Computed values

## KSCN (Pm)
r2SCAN results
average volume per atom: 22.5 Å3/atom
lab value: KSCN (Pbcm): volume 20.93 Å³/atom (diffraction)

## Pb3(CN2)S2 (C2/m)
r2SCAN+rVV10 results
average volume per atom: 20.7 Å3/atom

## C1 Pa2 S3 (Ibam)
r2SCAN+rVV10 results
average volume per atom: 19.7 Å3/atom

## K2PtHg (Fm-3m)
LDA results
average volume per atom: 25.8 Å3/atom

## aluminium titanate (Cm)
r2SCAN results
average volume per atom: 9.8 Å3/atom

## LiGeSbTe3 (Cc)
r2SCAN+rVV10 results
average volume per atom: 28.2 Å3/atom

## Cs2 Hg1 I6 Pd1 (I4/mmm)
r2SCAN+rVV10 results
average volume per atom: 40.7 Å3/atom

## KLiAu2I4 (I222)
r2SCAN+rVV10 results
average volume per atom: 35.3 Å3/atom